formula & space group & case & theory & result & experiment \\
\hline
Cu$_{2}$O & I4/mmm & - & HSE06 hybrid DFT & calculated band gap 2.04 eV & Cu2O (phase not stated): band gap = 2.17 eV (2 K, direct) \\
LiB3 & P4/mbm & - & DFT (PBE) & volume 9.3 Å³/atom & - \\
Li$_{5}$Mn$_{2}$N$_{8}$Sr$_{4}$ & C2 & - & r2SCAN meta-GGA & volume 12.6 Å³/atom & - \\
NiO$_{4}$Te & I4$_{1}$/a & - & r2SCAN meta-GGA & net magnetic moment 0.00 μB/atom & - \\
Al$_{2}$NiY$_{6}$ & Immm & - & r2SCAN meta-GGA & density 4.48 g/cm³; energy above competing phases 18 meV/atom; cohesive energy 4.37 eV/atom; states at Fermi level 0.66 per eV per atom & - \\
Ba$_{2}$Mn$_{2}$O$_{5}$ & I4/mmm & transition: Néel & r2SCAN+U fit to orders & Curie-Weiss temperature by the fit to orders 63 K; magnon bandwidth by the fit to orders 77 meV; magnon speed by the fit to orders 17.6 km/s & - \\
NiTa2S5 & Cmcm & - & r2SCAN+rVV10 & formation energy -1.06 eV/atom & - \\
CuBr-IV & P4/nmm & - & HSE06 hybrid DFT & calculated band gap 2.48 eV & CuBr (cubic, F-43m): band gap = 2.94 eV (300 K, direct) \\
AsLa$_{5}$Pb$_{3}$ & P6$_{3}$/mcm & - & r2SCAN meta-GGA & volume 33.4 Å³/atom & - \\
B1 AsTh & - & - & r2SCAN meta-GGA & density 9.38 g/cm³; energy above competing phases -232 meV/atom; cohesive energy 6.01 eV/atom; states at Fermi level 0.65 per eV per atom & - \\
Cl$_{2}$S$_{2}$Zr & C2/m & - & DFT (PBE) & volume 28.5 Å³/atom & - \\
CsSbF6 & R-3 & - & DFT (PBE) & net magnetic moment 0.00 μB/atom & - \\
half-Heusler AuMnSn & - & element: Mn & a learned potential, harmonic, on a structure that the potential relaxed and DFT didn't & lowest optical phonon at Γ (negative if imaginary) by a learned potential 151 cm⁻¹; highest phonon at Γ without the LO shift by a learned potential 166 cm⁻¹; lowest phonon among the waves that double the cell (negative if imaginary) by a learned potential 47 cm⁻¹; most imaginary phonon (negative, or 0 if there is none) by a learned potential 0 cm⁻¹; top of the phonon spectrum by a learned potential 192 cm⁻¹; mean phonon frequency by a learned potential 128 cm⁻¹ & - \\
CoPd3Pt2 & P-62m & - & r2SCAN meta-GGA & largest atomic moment 2.39 μB; magnetisation 0.56 T; size of the spin polarisation at Fermi level 70 %; lead of parallel spins over the best other order 97 meV per magnetic atom & - \\
As$_{2}$Co$_{3}$O$_{6}$ & I-43m & gap: HSE06, wavelength: 589, thickness: 500 & r2SCAN+U & calculated Kane energy of the transition across the least direct gap 0.04 eV & - \\
orthorhombic LaFeO3 & Pnma & - & r2SCAN+rVV10 & formation energy -2.85 eV/atom & formation enthalpy = -1351 kJ/mol (compiled experimental thermochemistry) \\
As$_{2}$Au$_{2}$LiY & P-3m1 & no spin & r2SCAN meta-GGA & volume 19.8 Å³/atom & - \\
EuPt4B & P6/mmm & - & r2SCAN meta-GGA & density 15.83 g/cm³; cohesive energy 5.95 eV/atom; states at Fermi level 0.98 per eV per atom & - \\
Be$_{4}$Co$_{2}$Lu & P4$_{2}$/mnm & - & r2SCAN meta-GGA & formation energy -0.06 eV/atom & - \\
KSbSr & P6$_{3}$/mmc & - & r2SCAN+rVV10 & volume 34.6 Å³/atom & - \\
Cu$_{13}$Se$_{16}$Ti$_{5}$ & Fmm2 & - & r2SCAN+rVV10 & formation energy -0.65 eV/atom & - \\
GeIrMn$_{2}$ & P4/mmm & - & r2SCAN meta-GGA & largest atomic moment 3.69 μB; magnetisation 0.00 T; size of the spin polarisation at Fermi level 0.0 %; lead of parallel spins over the best other order -120.4 meV per magnetic atom & - \\
Pd$_{3}$Zn$_{4}$ & P-1 & - & r2SCAN meta-GGA & net magnetic moment 0.00 μB/atom & - \\
BCdRh$_{3}$ & Pm-3m & - & r2SCAN meta-GGA & volume 13.9 Å³/atom & - \\